{"compound": "Ca2MgAg", "space_group": "Fm-3m", "method": "r2SCAN", "volume [Å³/atom]": 27.8}
{"compound": "Na3Mn2Sn2S8", "space_group": "P2", "method": "PBE", "volume [Å³/atom]": 26.0}
{"compound": "Pb3PO2F7", "space_group": "Pm", "method": "r2SCAN+rVV10", "volume [Å³/atom]": 14.5}
{"compound": "LiTi2C", "space_group": "P63/mmc", "method": "r2SCAN", "volume [Å³/atom]": 15.4}
{"compound": "tantalum carbide (TaC)", "space_group": "P63/mmc", "method": "r2SCAN", "volume [Å³/atom]": 11.3, "experimental value": "TaC (Fm-3m): volume 11.04 Å³/atom (diffraction)"}
{"compound": "LiCdBr3", "space_group": "P3m1", "method": "r2SCAN+D4", "volume [Å³/atom]": 28.0}
{"compound": "V2MoSnH", "space_group": "Ama2", "method": "r2SCAN", "volume [Å³/atom]": 12.8}
{"compound": "TlPrAg2Te3", "space_group": "R3m", "method": "r2SCAN+rVV10", "volume [Å³/atom]": 31.1}
{"compound": "LuTaO4", "space_group": "P4/nbm", "method": "r2SCAN", "volume [Å³/atom]": 11.7, "experimental value": "LuTaO4 (P2/c): volume 11.92 Å³/atom (diffraction)"}
{"compound": "LiYCoH5", "space_group": "P4/nmm", "method": "r2SCAN", "volume [Å³/atom]": 9.5}
{"compound": "YHfCo6B4", "space_group": "P6/mmm", "system": "without spin polarization", "method": "r2SCAN", "volume [Å³/atom]": 10.3}
{"compound": "Ru3Sn", "space_group": "Pm-3n", "system": "without spin polarization", "method": "r2SCAN", "volume [Å³/atom]": 15.4}